Computed values

We ran PBEsol on Ni2CoMn (space group Pmmm, #47) (+1% strain applied along the [001] axis) and found that its calculated E_gap is 0.00 eV.
When Bi2Se (space group P-3m1) (+1% biaxial strain in the (0001) plane) is calculated with r2SCAN+D3(BJ), the calculated E_gap is 0.00 eV.
When TaO2F (space group P4/mmm) (+1.5% uniaxial strain along [110]) is calculated with GW (G0W0@PBE), the calculated E_gap is 2.86 eV. Experimentally, unstrained TaO2F (Pm-3m) has an optical gap of 4.1 eV (powder, diffuse reflectance).
When Zr2HfSiO8 (space group Amm2, #38) is calculated with HSE06, the calculated E_gap is 5.12 eV.
We ran HSE06 on BaGeF6 (space group R-3m) (+2.4% biaxial strain in the (0001) plane, other dimensions held) and found that its calculated E_gap is 7.83 eV.
When NiPd (space group P-3m1, #164) (-2% isotropic strain within the (0001) plane) is calculated with PBE, the calculated E_gap is 0.00 eV.
We ran PBE on Al2RhFe (space group Fm-3m, #225) and found that its calculated E_gap is 0.00 eV.
When MoHfLi2O6 (space group R3, #146) (-0.5% strain applied along the [0001] axis) is calculated with PBEsol, the calculated E_gap is 2.52 eV.
We ran PBE on Sc3AlN4 (space group Cmmm) and found that its calculated E_gap is 0.26 eV.
When Ni3CoSi8 (space group C2/m, #12) (+2% isotropic strain within the (100) plane) is calculated with r2SCAN, the calculated E_gap is 0.00 eV.
We ran r2SCAN+D3(BJ) on a two-dimensional structure of GaTe and found that its calculated E_gap is 1.85 eV.
We ran optB88-vdW on Sc3InN4 (space group P4/mmm, #123) (using the YSc3N4 cell parameters) and found that its calculated E_gap is 0.47 eV.
We ran WC on CuInSSe (space group Pmm2) (-1.5% uniaxial strain along [100]) and found that its calculated E_gap is 0.00 eV. Experimentally, unstrained CuInSSe (alloy, I-42d) has a band gap of 1.2 eV.
When Li4GeCO6 (space group C2, #5) (under 8 GPa) is calculated with HSE06@PBE, the calculated E_gap is 6.47 eV.
We ran HSE06 on HfOS (space group F-43m, #216) and found that its calculated E_gap is 2.29 eV.
We ran optB88-vdW on SnZrHfS6 (space group P3m1, #156) and found that its calculated E_gap is 0.72 eV.